Simulation summary

With RPBE//r²SCAN+rVV10, we obtain for the reaction Si3H8(g) → Si3H7* + H* (dissociative adsorption) at neighbouring atoms of two dimers in one row (bare Si and bare Si) on bare silicon (001) wafer surface, 2×1 reconstructed (A = 2.36 nm² per surface cell) (remark: not checked against measurements; other bonds change too) an energy of reaction, from isolated reactants to product of -2.49 eV.
Calculations on In2IrLi [Fm-3m] with RPBE yield a unit-cell edge length a of 6.594 Å. In experiments on In2IrLi (Fm-3m), a = 6.464 Å (diffraction).
With ωB97M-V//ωB97X-D3(BJ), we obtain for the gas-phase dissociation AlF3(CO) → AlF3 + CO (remark: not checked against measurements) a D_0 of 0.57 eV.
With RPBE ΔSCF on r²SCAN+rVV10 geometries, we obtain for a C atom (bonded to 2 H and 2 C; one of 2 alike) of intact adsorbed trimethyl(pyrrolidino)silane on Ru(0001) surface with a 1/4 ML p(2×2) oxygen adlayer in hcp hollow sites (coverage 0.99 × 10¹⁴ cm⁻²) (remark: not checked against measurements) a core-level C 1s binding-energy shift (relative to C bonded to 2 H and 2 C in gaseous SiMe3(NC4H8), after adding the adsorbate-free surface's work function) of -0.67 eV.